Ca3C3Cl2 (Cmcm, orthorhombic), Sr_Ca (8-fold site), 1 out of 12 by GW (G₀W₀@r2SCAN) → calculated largest E_g near the Fermi energy 2.663 eV, calculated electronic gap between occupied and empty levels 2.663 eV
Y3BiO6 (R-3, rhombohedral), As_Bi (site 2 of 2), 1 out of 4 by PBE0-1/3 → calculated largest E_g near the Fermi energy 5.369 eV, calculated electronic gap between occupied and empty levels 5.369 eV
Ca2VN3 (Cmc21, orthorhombic), Ta_V, 1 out of 6 by DFT-HSE06 → calculated largest E_g near the Fermi energy 3.124 eV, calculated electronic gap between occupied and empty levels 3.124 eV
ScZnRhO4 (Imma, orthorhombic), Va_Zn[0], supercell of 28 atoms by SOGGA (remark: doubtful: the moment doesn't fit the electron count, so bands are partly filled on this k-mesh) → calculated largest E_g near the Fermi energy 0.659 eV, calculated electronic gap between occupied and empty levels 0.000 eV
ZrGeO4 (C2/c), Pb substituting for Zr, 1 in 4 by revM11 → calculated largest E_g near the Fermi energy 8.714 eV, calculated electronic gap between occupied and empty levels 8.714 eV
AgCNS (Pnnm), Cu substituting for Ag, 1 in 8 by DD-r2SCANH → calculated largest E_g near the Fermi energy 4.581 eV, calculated electronic gap between occupied and empty levels 4.581 eV [measured: AgCNS (C2/c): band gap = 3.4 eV (powder, nanostructure, diffuse reflectance)]
Y3Sc2GaN6 (Cm), C substituting for N (next to 2 Ga, 3 Sc and 1 Y), 1 in 18 by DFT-HSE06 → calculated largest E_g near the Fermi energy 1.364 eV, calculated electronic gap between occupied and empty levels 0.000 eV
Ni2Mo3O8 (P63mc, hexagonal), Si_O (next to 2 Mo and 2 Ni), 1 out of 16 by DFT-r2SCAN (remark: doubtful) → calculated largest E_g near the Fermi energy 0.369 eV, calculated electronic gap between occupied and empty levels 0.369 eV [measured: undoped Ni2Mo3O8 (polar hexagonal A2Mo3O8 (kamiokite type), P63mc): band gap = 1.7 eV (single crystal, optical transmittance)]
TiSn3S4Se4 (C2), neutral Cu interstitial, 24-atom cell by DFT-HSE06 → calculated largest E_g near the Fermi energy 0.694 eV, calculated electronic gap between occupied and empty levels 0.000 eV
LaBiAl2O6 (R3, rhombohedral), Sn_Bi, 1 out of 4 by DFT-HSE06 → calculated largest E_g near the Fermi energy 1.551 eV, calculated electronic gap between occupied and empty levels 1.248 eV, net spin magnetic moment per cell 1 μ_B, max. atomic spin moment m_s 0.245 μ_B
Al6NP4As (Pm) by DFT-r2SCAN → calculated largest E_g near the Fermi energy 0.590 eV, calculated electronic gap between occupied and empty levels 0.590 eV
Sr2CuO2Cl (R-3m) by HISS → calculated largest E_g near the Fermi energy 4.777 eV, calculated electronic gap between occupied and empty levels 4.777 eV
NaYPO4F (C2/m, monoclinic) by DFT-r2SCAN → calculated largest E_g near the Fermi energy 6.433 eV, calculated electronic gap between occupied and empty levels 6.433 eV
ordered PbSe0.25Te0.75 (Pm, monoclinic), Se_Te[0] (site 2 of 3), supercell of 32 atoms by GW (G₀W₀@r2SCAN) → calculated largest E_g near the Fermi energy 0.693 eV, calculated electronic gap between occupied and empty levels 0.693 eV
palladium phosphide sulfide (Pbcn, orthorhombic), Sb_S, 1 out of 16 by HSE06+D3(BJ) → calculated largest E_g near the Fermi energy 0.513 eV, calculated electronic gap between occupied and empty levels 0.000 eV [measured: undoped PdPS (Pbcn): band gap = 1.4 eV (single crystal, 300 to 450 K, thermal gap, twice the activation energy, resistivity vs temperature)]
TaNO (I41md), neutral Ta vacancy, 30-atom cell by DFT-HSE06 → calculated largest E_g near the Fermi energy 1.877 eV, calculated electronic gap between occupied and empty levels 1.877 eV, net spin magnetic moment per cell 3 μ_B, max. atomic spin moment m_s 1.512 μ_B [measured: undoped TaNO (P21/c): band gap = 2.4 eV (powder, diffuse reflectance)]